Computed values

crystal  space group  functional  result  measured
cubic Na₈GeAs₄  Fd3̄m, no. 227  r²SCAN  calculated least direct gap 0.44 eV  -
tetragonal AgCuCdSiTe₄  I4̄, no. 82  r2SCAN+rVV10  calculated least direct gap 0.65 eV; calculated band gap with spin-orbit coupling 0.47 eV  -
CuMg2V2O8  P21/c  r²SCAN  calculated least direct gap 1.42 eV  -
monoclinic CsTlSnSe₂ (cesium thallium tin selenide)  C2/m, no. 12  r2SCAN+rVV10  calculated least direct gap 1.15 eV; calculated band gap with spin-orbit coupling 0.81 eV  -
beta-platinic oxide  -  r²SCAN  calculated least direct gap 1.09 eV; calculated band gap with spin-orbit coupling 0.82 eV  PtO2 (P-3m1): band gap 1.3 eV (film, optical)
cubic ZrTe₃O₈  Ia3̄, no. 206  r²SCAN  calculated least direct gap 4.27 eV; calculated band gap with spin-orbit coupling 4.11 eV  -
Ni5O4(AsO4)2  C2  r2SCAN+U  calculated least direct gap 0.36 eV  -
trigonal InGeS₃  P3̄1m, no. 162  r2SCAN+rVV10  calculated least direct gap 2.13 eV  -